- Cd₃SeTe₂ (Cm): GGA-PBEsol shortest Se nearest-neighbour distance 2.642 angstrom, maximum distance from Se to its first-shell neighbors 2.675 angstrom
- PtCuOSe (R3m): GGA-PBEsol density of electronic states g(E) within roughly 0.2 eV on either side of the Fermi level 0.637 states/eV per atom
- SiO₂ (I4/mmm): PET-OMAD-S (machine-learned potential) cell volume per atom 18 A^3/atom; vs lab value: SiO2 (P3121): volume = 12.62 Å³/atom (diffraction)
- Al₂ScBN₄ (P3m1), with the lattice vectors of GaAl₂BN₄: GGA-PBE calculated band gap 2.3 eV
- SnCuGd (P6₃mc): GGA-PBE (remark: doubtful) density of electronic states g(E) within roughly 0.2 eV on either side of the Fermi level 0.179 states/eV per atom, spin polarization ratio near the Fermi energy 18.59 %
- L12 Ag₃Au: MACE-MPA-0 (machine-learned potential) (remark: without LO-TO splitting) highest-frequency Γ mode without LO–TO splitting 144 cm^-1
- GeGaSbTe₄, nanosheet, biaxially strained in plane by +1.2%: rSCAN (remark: doubtful) electron affinity (EA) 5.2 eV
- α-PbCsBr₃, ε_[110] = -2.4%, uniaxial: GGA-PBEsol calculated band gap 1.3 eV